With DFT (r2SCAN), we obtain for the (111) surface of Ca2Au3As (Cmce) a work function Φ of 4.0 eV.
Calculations on Bi₂In₄Se₉ (P2₁/m, No. 11) with a calculation of effective masses (r²SCAN on HSE06+D3's structure, without spin-orbit coupling) yield a DOS effective mass of electrons m_de of 0.44 mₑ, a hole density-of-states effective mass of 2.56 mₑ, an average hole effective mass of 1.21 mₑ, a smallest vertical gap to the next band up among states near the conduction band edge of 0.16 eV, an electron effective mass in the lightest direction of 0.19 mₑ and a maximum eigenvalue of the r2SCAN electron effective mass tensor of 0.44 mₑ.
Calculations on a (1 1 0) slab of Bi₂(SeO₃)₂(SeO₄) (C2/c, No. 15) with r²SCAN+rVV10 yield a surface formation energy of 0.5 J/m².
Calculations on NbO (Pm-3m, No. 221) with DFT (r2SCAN) yield a volume per atom of 12 Å^3/atom. Measurements on it find a volume of 12.44 Å³/atom (diffraction).
With hybrid DFT (HSE06), we obtain for Zn3In2Se6 (R3) a theoretical lowest direct bandgap of 1.87 eV, a theoretical E_gap with SO coupling of 1.77 eV, a ρ_calc of 5.21 g/cm^3 and a decomposition energy (negative if stable) of 17 meV atom⁻¹.
With DFT (r2SCAN), we obtain for a (1 1 0) slab of Zr₃TaO (Pm-3m, No. 221) a work function Φ of 3.1 eV.
Calculations on CoPd₈ (I4/mmm, No. 139) with DFT (r2SCAN) yield a ρ_calc of 11.48 g/cm^3, a decomposition energy (negative if stable) of -12 meV atom⁻¹, a cohesive energy of 4.19 eV per atom and a D(E_F) of 0.97 per eV per atom.
With RPBE, we obtain for a (0 1 0) slab of AgSn₂As₃ (Cc, No. 9) (remark: relaxed again to a volume 9% larger than its try's) a RPBE ΔE_ads(*H) of -0.13 eV.
With DFT (r2SCAN), we obtain for RbAg₄Cd₈ (I4/mmm, No. 139) an E_form of 0.0 eV per atom.
Calculations on Sr₃CaMn₃TiO₁₂ (Pma2, No. 28) with hybrid DFT (HSE06) yield a volume per atom of 11 Å^3/atom.
With r²SCAN+rVV10, we obtain for La₃SiBr₃ (Pm-3m, No. 221) a theoretical energy gap of 0.0 eV.
With py-sc-fermi, on HSE06's dopant levels and band edges, we obtain for brownmillerite Sr₂In₂O₅ (Ima2, No. 46) (put: donor, on: anion, density: saturated, kelvin: 300, level: hse06) (remark: for the dopant alone) a log₁₀ of the 300 K free-electron density in electrons per cubic centimeter of 9.9 and an E_CBM − E_F (T = 300 K) of 0.52 eV.
Calculations on Sc₂InS (P6₃/mmc, No. 194) with DFT (r2SCAN) yield an E_form of -1.3 eV per atom.
Calculations on the (10-1) surface of Rb3TlO3 (P21/c) with DFT (r2SCAN) yield a surface formation energy of 0.4 J/m².
Calculations on Gd2OsAg (P4/mmm) with DFT (r2SCAN) yield a bulk modulus of 84 GPa.
With DFT (r2SCAN), we obtain for CuAl₇ (Fm-3m, No. 225) a bulk modulus of 100 GPa.
Calculations on ZrTa2C3 (Immm) with DFT (r2SCAN) yield a ρ_calc of 11.61 g/cm^3, a decomposition energy (negative if stable) of 10 meV atom⁻¹, a cohesive energy of 8.20 eV per atom and a D(E_F) of 0.27 per eV per atom.
Calculations on Mo₇SeBr₁₆Cl₈ (Cm, No. 8) with r²SCAN+U+rVV10 yield a volume per atom of 29 Å^3/atom.
With DFT (r2SCAN), we obtain for PrCuGe (P6₃/mmc, No. 194) an E_form of -0.7 eV per atom.
Calculations on rocksalt YSb with DFT (r2SCAN) yield a ρ_calc of 5.84 g/cm^3, a cohesive energy of 4.73 eV per atom and a D(E_F) of 0.108 per eV per atom. Experimentally, YSb (Fm-3m) has a density of 5.97 g/cm³ (298 K) and a cohesive energy of 911 kJ/mol (heats of formation).
Calculations on ScWB₄ (Pbam, No. 55) with DFT (r2SCAN) yield a volume per atom of 10 Å^3/atom.
With r²SCAN+rVV10, we obtain for Mg₂GeO₄ (Imma, No. 74) a magnetic moment per atom of 0.0 μ_B/atom.
With DD-RSH-CAM, we obtain for Ba(ClO₃)₂·H₂O (C2/c, No. 15) a theoretical E_g (DD-RSH-CAM) of 9.91 eV.
With DFT (r2SCAN), we obtain for a (02-21) slab of YNi₆Ge₄ (R-3m, No. 166) a work function Φ of 4.2 eV.